Computed values

Au3ScO6 (gold scandium oxide) (P-1) | r2SCAN shifted to the HSE06 gap | 589 nm refractive index along an indicatrix axis inclined at 41° to a: 2.14 | refractive index at 37° from [001] at a wavelength of 589 nm: 2.66 | principal refractive index at 589 nm (40° from b): 2.73
CsH2AsO3S (Cm) | r2SCAN shifted to the HSE06 gap | 589 nm refractive index along an indicatrix axis inclined at 32° to a: 1.68 | index of refraction for b-polarized light (589 nm): 1.68 | refractive index at 17° from [001] at a wavelength of 589 nm: 1.84
GaSiF5 (Immm) | r2SCAN shifted to the HSE06 gap | na(589 nm): 1.63 | index of refraction for b-polarized light (589 nm): 1.52 | index of refraction for c-polarized light (589 nm): 1.51
C18H38Cl4CrO4Zn2 (P-1) | r2SCAN+rVV10 shifted to the HSE06 gap | 589 nm refractive index along an indicatrix axis inclined at 39° to a: 1.58 | refractive index at 47° from [001] at a wavelength of 589 nm: 1.60 | refractive index at 46° from [001] at a wavelength of 589 nm: 1.62
Pm2MnCl8 (promethium manganese chloride) (C2/m) | r2SCAN+U+rVV10 shifted to the HSE06 gap | refractive index at 28° from [001] at a wavelength of 589 nm: 1.85 | 589 nm refractive index along an indicatrix axis inclined at 33° to a: 1.91 | index of refraction for b-polarized light (589 nm): 1.95
Hf2ON2 (P1) | r2SCAN shifted to the HSE06 gap | refractive index at 14° from [001] at a wavelength of 589 nm: 2.57 | 589 nm refractive index along an indicatrix axis inclined at 19° to a: 2.58 | principal refractive index at 589 nm (47° from b): 2.59
C5H12CuIN2S (P-1) | r2SCAN+rVV10 shifted to the HSE06 gap | principal refractive index at 589 nm (4° from b): 1.75 | refractive index at 19° from [001] at a wavelength of 589 nm: 1.76 | 589 nm refractive index along an indicatrix axis inclined at 22° to a: 2.03
Zn2K2AsP (P-6m2) | r2SCAN+rVV10 shifted to the HSE06 gap | refractive index perpendicular to the c axis at 589 nm: 3.49 | index of refraction for c-polarized light (589 nm): 2.35
NaPaS3 (R-3) | r2SCAN+rVV10 shifted to the HSE06 gap | refractive index perpendicular to the c axis at 589 nm: 2.60 | index of refraction for c-polarized light (589 nm): 2.34
Ca-Bi compound Ca3Bi2 (P-3m1) | r2SCAN shifted to the HSE06 gap + spin-orbit coupling | refractive index perpendicular to the c axis at 589 nm: 3.56 | index of refraction for c-polarized light (589 nm): 4.53
SnSe2 (tin selenide) (I-42d) | r2SCAN+rVV10 shifted to the HSE06 gap | refractive index perpendicular to the c axis at 589 nm: 3.09 | index of refraction for c-polarized light (589 nm): 3.16; vs experiment: SnSe2 (P-3m1): refractive index = 3.26 (in the basal plane), refractive index = 2.88 (along c)
RbKIn2Te4 (rubidium potassium indium telluride) (I422) | r2SCAN+rVV10 shifted to the HSE06 gap | refractive index perpendicular to the c axis at 589 nm: 2.80 | index of refraction for c-polarized light (589 nm): 3.15
KLi2Cu3As2 (potassium lithium copper arsenide) (R-3m) | r2SCAN shifted to the HSE06 gap | refractive index perpendicular to the c axis at 589 nm: 3.56 | index of refraction for c-polarized light (589 nm): 3.89
MnSrO2I (Cmcm) | r2SCAN+U shifted to the HSE06 gap | na(589 nm): 2.02 | index of refraction for b-polarized light (589 nm): 1.93 | index of refraction for c-polarized light (589 nm): 2.09
RbLi2P (rubidium lithium phosphide) (Pmmn) | r2SCAN shifted to the HSE06 gap | na(589 nm): 2.45 | index of refraction for b-polarized light (589 nm): 2.73 | index of refraction for c-polarized light (589 nm): 2.72
Zn2SiO4 (Pnma) | r2SCAN shifted to the HSE06 gap | na(589 nm): 1.78 | index of refraction for b-polarized light (589 nm): 1.80 | index of refraction for c-polarized light (589 nm): 1.81; vs experiment: Zn2SiO4 (R-3): refractive index = 1.691 (powder, at 589 nm, in the basal plane, grain immersion in white light); Zn2SiO4 (willemite): refractive index = 1.719 (single crystal, at 589 nm, along c, natural crystal, 1.33% impurities)
BaIn2P2 (barium indium phosphide) (P21/c) | r2SCAN+rVV10 shifted to the HSE06 gap | RI at 589 nm (almost normal to the bc plane): 3.96 | refractive index at 8° from [001] at a wavelength of 589 nm: 4.27 | index of refraction for b-polarized light (589 nm): 4.43
Cu3In2P4O16 (P21/c) | r2SCAN shifted to the HSE06 gap | refractive index at 47° from [001] at a wavelength of 589 nm: 1.70 | index of refraction for b-polarized light (589 nm): 1.77 | 589 nm refractive index along an indicatrix axis inclined at 30° to a: 1.77
ZnLiKP2O7 (Pmc21) | r2SCAN shifted to the HSE06 gap | na(589 nm): 1.56 | index of refraction for b-polarized light (589 nm): 1.57 | index of refraction for c-polarized light (589 nm): 1.56
CsTlRuBr6 (P312) | r2SCAN+rVV10 shifted to the HSE06 gap | refractive index perpendicular to the c axis at 589 nm: 0.37 | index of refraction for c-polarized light (589 nm): 2.03
BaBi2Te4 (barium bismuth telluride) (Cmcm) | r2SCAN+rVV10 shifted to the HSE06 gap | na(589 nm): 5.83 | index of refraction for b-polarized light (589 nm): 5.46 | index of refraction for c-polarized light (589 nm): 5.44
AgReO4 (silver rhenium oxide) (Pmn21) | r2SCAN shifted to the HSE06 gap | na(589 nm): 2.16 | index of refraction for b-polarized light (589 nm): 2.12 | index of refraction for c-polarized light (589 nm): 2.08
Ca3CoIrO6 (calcium cobalt iridium oxide) (C2/c) | r2SCAN+U shifted to the HSE06 gap | principal refractive index at 589 nm (33° from b): 1.59 | refractive index at 48° from [001] at a wavelength of 589 nm: 1.95 | 589 nm refractive index along an indicatrix axis inclined at 36° to a: 2.21
K2NaInI4 (potassium sodium indium iodide) (P2/m) | r2SCAN+rVV10 shifted to the HSE06 gap | 589 nm refractive index along an indicatrix axis inclined at 8° to a: 2.02 | index of refraction for b-polarized light (589 nm): 2.04 | index of refraction at 589 nm almost perpendicular to the ab-plane: 2.05